Calculated properties

SrCuO6I (space group P312, No. 149), +1.5% uniaxial strain along [1-100], other dimensions held by HSE06 hybrid DFT → largest local spin magnetic moment μ_spin 1.089 Bohr magnetons
NiC2N2SeS (space group Cm, No. 8), +1.5% uniaxial strain along [010] by r2SCAN meta-GGA → largest local spin magnetic moment μ_spin 1.467 Bohr magnetons
CsFeF6 (space group R-3m) by r2SCAN meta-GGA (remark: doubtful: two programs disagree under PBEsol) → largest local spin magnetic moment μ_spin 2.410 Bohr magnetons
LiFeCl4 (space group Cmmm, No. 65) by PBE0 (remark: doubtful: the result may have an error that comes from the set-up or the analysis) → largest local spin magnetic moment μ_spin 4.178 Bohr magnetons
Gd3CuO6 (space group P-1) by TM → largest local spin magnetic moment μ_spin 6.743 Bohr magnetons
VClBr3 (space group Pmn21, No. 31), at 3 GPa by r²SCAN+rVV10 → largest local spin magnetic moment μ_spin 0.978 Bohr magnetons
SrCoF6 (space group R-3m, No. 166) by MVS → largest local spin magnetic moment μ_spin 3.584 Bohr magnetons
Na2LiCe3S6 (space group C2/m, No. 12) by HSE06 hybrid DFT → largest local spin magnetic moment μ_spin 0.982 Bohr magnetons, energy of mixing ΔE_mix (reference states: NaCeS2 and LiCeS2, both in space group R-3m) 7.003 meV per atom
K2VI3F (space group Immm, No. 71) by MS1 → largest local spin magnetic moment μ_spin 2.673 Bohr magnetons
SbCrF6 (space group R-3, No. 148) by HSE06 hybrid DFT (remark: doubtful: it relaxed to a cell whose proportions differ from the given one's by over 8%) → largest local spin magnetic moment μ_spin 2.598 Bohr magnetons
triclinic CuWO4 by PBEsol+SOC (remark: not the ground state) → largest local spin magnetic moment μ_spin 0.592 Bohr magnetons, largest orbital moment magnitude on any atom 0.082 Bohr magnetons; vs expt.: ordered moment = 0.67 μB (for Cu)
CaMgVI6 (space group P312, No. 149) by rev-vdW-DF2 → largest local spin magnetic moment μ_spin 2.579 Bohr magnetons
TlCoCl3 (space group P63/mmc, No. 194), -2.4% biaxial strain in the (10-10) plane by LDA+U → largest local spin magnetic moment μ_spin 2.529 Bohr magnetons
Ba2V3O9 (space group P21), +1% biaxial strain in the (001) plane by DFT (PBEsol) → largest local spin magnetic moment μ_spin 0.713 Bohr magnetons, energy relative to the unstrained structure 1.073 meV per atom, direction-averaged in-plane stress σip (positive for tension) 1.155 GPa
B19 TiAu, +1% biaxial strain in the (001) plane by r²SCAN+SOC → largest local spin magnetic moment μ_spin 0.897 Bohr magnetons, largest orbital moment magnitude on any atom 0.004 Bohr magnetons; vs expt.: TiAu (Pmma): ordered moment = 0.15 μB (for Ti, at 2 K, by neutron diffraction, on a polycrystal)
Ag2CrInO4 (space group C2/m, No. 12) by HISS (remark: not the ground state) → largest local spin magnetic moment μ_spin 2.681 Bohr magnetons
La2VNiO6 (space group R-3, No. 148) by HISS (remark: not the ground state) → largest local spin magnetic moment μ_spin 1.753 Bohr magnetons
CsNdO2 (space group R-3m) by HSE06 hybrid DFT → largest local spin magnetic moment μ_spin 2.912 Bohr magnetons
LiLu2RuO6 (space group P21/c), -0.8% uniaxial strain along [010] by r2SCAN meta-GGA → largest local spin magnetic moment μ_spin 1.760 Bohr magnetons, energy relative to the unstrained structure 0.384 meV per atom, uniaxial stress σ (positive in tension) -1.421 GPa
NaLi2MoF6 (space group R-3), +3% uniaxial strain along [0001] by r2SCAN meta-GGA → largest local spin magnetic moment μ_spin 2.001 Bohr magnetons, energy relative to the unstrained structure 2.837 meV per atom, uniaxial stress σ (positive in tension) 2.647 GPa
La2CoNiO6 (space group R-3, No. 148), +2.4% shear strain between [11-20] and [1-100] by HSE06 hybrid DFT → largest local spin magnetic moment μ_spin 1.576 Bohr magnetons
LuNiF6 (space group R-3, No. 148) by HSE06 hybrid DFT → largest local spin magnetic moment μ_spin 0.880 Bohr magnetons
HgCrF6 (space group R-3, No. 148) by HSE06 hybrid DFT → largest local spin magnetic moment μ_spin 1.735 Bohr magnetons
NiPbF6 (space group R-3, No. 148) by AK13 → largest local spin magnetic moment μ_spin 1.724 Bohr magnetons